Task: estimate the DFT-HSE06 result for Pb2S3Sn (#71) (+0.5% (010) biaxial strain).
Answer: calculated bandgap energy 0.41 eV

Q: What does SOGGA give for PbSSeSn (#166)?
A: The calculated bandgap energy is 0.00 eV.

Q: What does DD-r2SCANH give for BaBi2S5Sr (#8) (+3.6% shear, axes [100] and [010])?
A: The calculated bandgap energy is 2.17 eV.

As measured, ZnTe (P63mc) has a band gap of 2.3 eV (nanostructure, micro-photoluminescence of single nanowires at room temperature).
Task: estimate the DFT-PBEsol result for wurtzite ZnTe (P63mc).
Answer: calculated bandgap energy 1.27 eV